ScFe3Mn3Sn6 intermetallic in P6mm, (0001) in-plane biaxial strain of -0.75% by SevenNet-0 (machine-learned potential) → cell volume per atom 17.3 Å3/atom
Ga6AlN7 in C2/m by r2SCAN+rVV10 (remark: doubtful) → electron band mass 0.27 m_e
Mg2SnGeN4 in Pc by PBE → harmonic mean of the directional hole effective masses 0.527 m_e
MgCdZn2O4 (magnesium cadmium zinc oxide) in Pmm2, (100) in-plane biaxial strain of -1% by PBE (remark: doubtful) → harmonic mean of the directional hole effective masses 0.543 m_e
CdMnTe2 (cadmium manganese telluride) in Cmmm by PBE → cell volume per atom 26.4 Å3/atom
Hg2MgSe2Te in Immm by WC → cell volume per atom 23.8 Å3/atom
PdFe intermetallic in R-3m by PET-OMat-S (machine-learned potential) → cell volume per atom 13.9 Å3/atom
TaNiSi (tantalum nickel silicide) in F-43m by WC → cell volume per atom 14.8 Å3/atom
VS2 (vanadium sulfide), 2D sheet, uniaxially strained in-plane by -3%, normal to a shortest lattice vector by PBEsol → spin polarization ratio near the Fermi energy -2.07 %, maximum atom-resolved spin moment 0.645 μB, strain energy per atom 7.998 meV per atom, 2D uniaxial stress σ (positive in tension) -2.964 N/m
cubic SrNbO3, +2% uniaxial deformation along [001] by revTPSS → N(E) within ~0.2 eV of EF 0.238 states/eV per atom
Zr2CP in P4/mmm by LDA (remark: doubtful: it includes the strain energy of another functional's geometry) → formation energy per atom -0.95 eV/atom
ScBi3O6 (scandium bismuth oxide) in P-3m1 by LDA → theoretical direct band gap 1.302 eV
Hf2SnO6 in P-3m1, at 7.5 GPa by PBEsol → volumetric strain -2.823 %
Na2InGa intermetallic in F-43m by LDA → theoretical Eg 0.00 eV
BiSb3Se3Te3 in R3m by PET-OMAD-S+D3(BJ) (machine-learned potential) → formation energy per atom -0.22 eV/atom
RuCo2Cu in C2/m, +1.2% uniaxial strain along [010] by PBEsol (remark: not the ground state) → cell volume per atom 11.4 Å3/atom
Ge5SSe2Te2 in Imm2 by revPBE → theoretical Eg 0.30 eV
ferroelectric LiNbO3 by LDA → cell volume per atom 10.2 Å3/atom; vs experiment: volume 10.62 Å³/atom (diffraction)
hcp Fe in P63/mmc, +3% uniaxial deformation along [11-20] by PBE (remark: doubtful) → cell volume per atom 10.3 Å3/atom; vs experiment: unstrained Fe (Im-3m): volume 11.84 Å³/atom (diffraction)
alpha-Ti in P63/mmc, +3.6% shear, axes [0001] and [1-100] by MEAM (force field) → strain energy per atom 3.030 meV per atom, τ_shear 1.570 GPa
C14 Laves phase TiFe2 in P63/mmc by PBEsol → cell volume per atom 11.8 Å3/atom; vs experiment: volume 12.89 Å³/atom (diffraction)
YAlO3 in R32 by PBE → G_VRH 73.45 GPa, E_VRH 192.8 GPa, second-order elastic constant C11 302.5 GPa, second-order elastic constant C12 145.2 GPa, second-order elastic constant C13 111.7 GPa
TlGaO2 (thallium gallium oxide) in Fd-3m, P = 5 GPa by WC → cell volume per atom 18.1 Å3/atom
InAs (indium arsenide), +1% uniaxial deformation along [001] by PBE+D3 → strain energy per atom 0.183 meV per atom, tension-positive uniaxial stress 0.404 GPa